Computed values

* ordered HgSe0.75S0.25 (space group P-43m, no. 215): PBEsol0 theoretical VBM–CBM gap 0.8 eV
* TaTi3Si2Ge2 (space group Pmmm), neutral Ti vacancy (site 1 of 3), 32-atom cell: PBE average nearest-neighbor outward relaxation at the defect site -0.030 Å, displacement d_max of the most displaced host atom 0.127 Å
* β-Si3N4 (0001) surface, 5.8 Å slab: HSE06@PBE theoretical minimum vertical band gap 3.724 eV [experimental value: bulk Si3N4 (Fd-3m): band gap = 4.85 eV (powder, soft X-ray emission and absorption)]
* B2S2Te (space group I41md): PBE lattice constant a 6.252 Å, c 8.735 Å